Calculated properties

crystal  space group  case  functional  remark  result  measured
zinc blende boron monophosphide  -  Cd_B defect, 1 in every 27 substituted  DFT-r2SCAN  doubtful  total spin magnetic moment of the cell 0.407 μB; maximum site-projected spin moment 0.024 μB  -
(110) La6Co2N surface  C2/m  t_film = 3.7 Å  PBEsol+DMFT  -  calculated band-gap energy 0.00 eV  -
ordered Ga0.25Al0.75As  I-42m  -  M06-HF  -  calculated maximum gap around the Fermi energy 5.801 eV; calculated energy of the lowest unoccupied state relative to the highest occupied state 5.801 eV  Ga0.25Al0.75As (alloy, F-43m): band gap = 2.0 eV (300 K, indirect, Schottky barrier photoresponse)
Ag2AlGaTe4  I-4  -  DFT-r2SCAN  -  calculated maximum gap around the Fermi energy 1.143 eV; calculated energy of the lowest unoccupied state relative to the highest occupied state 1.143 eV  -
Sb2SSe2  R3m  2D slab, 3-layer  r²SCAN+rVV10  -  calculated band-gap energy 0.20 eV  Sb2SSe2 (alloy, Pnma): band gap = 1.25 eV (nanostructure, optical absorption)
(001) Na2Li2IrO4 surface  C2/m  t_film = 12.0 Å  DFT-r2SCAN  -  calculated band-gap energy 0.00 eV  -
Hf5S8Se2  -  neutral Se vacancy in a sheet, 30-atom cell  DFT-PBEsol  doubtful: the moment doesn't fit the electron count, so bands are partly filled on this k-mesh  total spin magnetic moment of the cell 0.667 μB; maximum site-projected spin moment 0.062 μB  -
RhPt2Cu8  C2/m  Rh_Cu⁰ defect (site 4 of 4), 33-atom supercell  DFT-HSE06  -  density of states within about 0.4 eV of the Fermi energy 0.340 states/eV per atom  -
CsTlTe  P3m1  -  HISS+SOC  -  calculated band-gap energy 1.79 eV  -
VH4O2Cl2  C2/m  Cl_i⁰ defect, 45-atom supercell  LC-ωPBE  not the ground state  calculated energy of the lowest unoccupied state relative to the highest occupied state 5.677 eV; total spin magnetic moment of the cell 14 μB; maximum site-projected spin moment 2.389 μB  -
PbNb2V2O11  R-3m  -  DFT-r2SCAN  -  ΔH_f -2.61 eV/atom  -
Au7Cu2  P-62m  (10-10) surface, 6.7 Å film  vdW-DF-cx  -  density of states within about 0.2 eV of the Fermi energy 0.279 states/eV per atom  -
LaFeCoB2  I-4m2  v_La⁰ defect, 25-atom supercell, referenced to the pure elements  PET-OMat-S (machine-learned potential)  -  ΔE_f 3.13 eV  -
(100) WRhNi6 surface  I4/mmm  t_film = 5.5 Å  DFT-r2SCAN  -  total magnetic moment per atom 0.30 μB per atom  -
YAlO3 (yttrium monoaluminate)  R-3c  -  B1WC  -  calculated maximum gap around the Fermi energy 6.552 eV; calculated energy of the lowest unoccupied state relative to the highest occupied state 6.552 eV  -
chalcopyrite ZnGeAs2  I-42d  Ni substituting for Zn, 6.25% Ni  LC-ωPBE  doubtful  calculated maximum gap around the Fermi energy 4.790 eV; calculated energy of the lowest unoccupied state relative to the highest occupied state 4.790 eV; total spin magnetic moment of the cell 2 μB  undoped ZnGeAs2 (I-42d): band gap = 1.16 eV (thermal gap, extrapolated to 0 K, conductivity)
Cd4Hg6Se4Te5S  Pm  -  DFT-PBEsol  -  ΔH_f -0.28 eV/atom  -
YPt5As  P4/mmm  neutral Pt-on-As antisite, 28-atom cell, from the pure elements  PET-OMAD-S (machine-learned potential)  -  ΔE_f 2.05 eV  -
hP16-tungsten triboride  P6_3/mmc  W_i⁰ defect, 48-site supercell, μ_B at the B-rich limit  r²SCAN+SOC  doubtful: it includes the strain energy of another functional's geometry  ΔE_f 2.84 eV  -
ZrNbRu2  Fm-3m  -  DFT-PBEsol  -  calculated band-gap energy 0.00 eV  -
SnGe2C3Si2  P1  -  RPA@r²SCAN  -  ΔH_f 0.32 eV/atom  -
(100) Al6AsSb5 surface  C2  t_film = 12.9 Å  DFT-r2SCAN  -  surface formation energy 0.64 J/m²  -
(100) SrPdRuGe2 surface  I-4m2  t_film = 6.3 Å  DFT-r2SCAN  -  density of states within about 0.2 eV of the Fermi energy 0.544 states/eV per atom  -
BaCaZn  P4/mmm  -  DFT (LDA)  -  density of states within about 0.4 eV of the Fermi energy 0.839 states/eV per atom  -